Computed values

When Nb2Ir2InSb in I-42d is calculated with r2SCAN (remark: without LO-TO splitting), the highest zone-center phonon frequency is 244 cm⁻¹.
When ordered Mg2Sn0.5Ge0.5 in R-3m, #166 is calculated with r2SCAN (remark: without LO-TO splitting), the highest zone-center phonon frequency is 275 cm⁻¹.
When ordered CuIn0.5Ga0.5Se2 in I-42m, #121 is calculated with r2SCAN (remark: without LO-TO splitting), the highest zone-center phonon frequency is 251 cm⁻¹.
We ran r2SCAN on DyAl3 in R-3m, #166 (remark: without LO-TO splitting) and found that its highest zone-center phonon frequency is 307 cm⁻¹.
When CdBeS2 in Pna21 is calculated with r2SCAN (remark: without LO-TO splitting), the highest zone-center phonon frequency is 556 cm⁻¹.
We ran r2SCAN on SrAl2Ge2 in P-3m1, #164 (remark: without LO-TO splitting) and found that its highest zone-center phonon frequency is 309 cm⁻¹.
We ran r²SCAN+rVV10 on Cs3SbO4 in Pnma, #62 (remark: without LO-TO splitting) and found that its highest zone-center phonon frequency is 729 cm⁻¹.
We ran r²SCAN+U on SrV2O4 in Pmmn, #59 (remark: has imaginary modes; without LO-TO splitting) and found that its highest zone-center phonon frequency is 646 cm⁻¹.
When BaSrCa2Te4 in P2/m is calculated with r²SCAN+rVV10 (remark: without LO-TO splitting), the highest zone-center phonon frequency is 194 cm⁻¹.
When YNi(SO4)(OH)3 in Pnma, #62 is calculated with r²SCAN+U (remark: without LO-TO splitting), the highest zone-center phonon frequency is 3639 cm⁻¹.
We ran r2SCAN on YSbO4 in C2/c (remark: without LO-TO splitting) and found that its highest zone-center phonon frequency is 744 cm⁻¹.
We ran r2SCAN on ZrMn2 in P63/mmc, #194 (remark: without LO-TO splitting) and found that its highest zone-center phonon frequency is 309 cm⁻¹.
When KSc2F7 in Cmmm, #65 is calculated with r2SCAN (remark: without LO-TO splitting), the highest zone-center phonon frequency is 545 cm⁻¹.
Measurements on SnS2 (P-3m1) find a highest zone-centre phonon of 339 cm⁻¹ (single crystal, room-temperature far-infrared reflectivity). When stannic sulfide in P63/mmc, #194 is calculated with r²SCAN+rVV10 (remark: has imaginary modes; without LO-TO splitting), the highest zone-center phonon frequency is 365 cm⁻¹.
We ran r2SCAN on Nb3Te in Pm-3n (remark: without LO-TO splitting) and found that its highest zone-center phonon frequency is 267 cm⁻¹.
We ran r2SCAN on rubidium indium molybdate in P-3m1, #164 (remark: has imaginary modes; without LO-TO splitting) and found that its highest zone-center phonon frequency is 984 cm⁻¹.